Q: What does DFT-HSE06 give for the (001) surface of NaOsO3 (space group Pnma) (10.6 Å film)?
A: The computed energy gap is 0.0 eV.
In experiments on bulk NaOsO3 (Pnma), the band gap is 0.1 eV (extrapolated to 0 K, by optical conductivity).

Q: What does DFT-PBEsol give for the (110) surface of Sc3Pd2Zn intermetallic (space group P4/mmm) (4.7 Å film)?
A: The computed energy gap is 0.0 eV.

Task: estimate the DFT-HSE06 result for a slab model of the (100) surface of scandium nickel carbide (ScNiC2) (about 8 Å thick, with Co for the outermost Ni).
Answer: computed energy gap 0.0 eV

Task: estimate the DFT-HSE06 result for ordered Cd0.8Zn0.2S0.2Te0.5Se0.3 (space group C2).
Answer: computed energy gap 1.5 eV

Task: estimate the DFT (LDA) result for the (010) surface of SnPbSSe (space group Cm) (6.3 Å film).
Answer: computed energy gap 0.5 eV

Task: estimate the PBEsol+DMFT result for lithium copper oxide (Li5CuO4) (space group P-1).
Answer: computed energy gap 1.9 eV

Task: estimate the HSEsol result for the (001) surface of lead telluride (PbTe2) (space group Pa-3) (11.4 Å film).
Answer: computed energy gap 0.9 eV

Q: What does HSE12s give for Sc3Te2S2 (space group C2/m)?
A: The computed energy gap is 0.0 eV.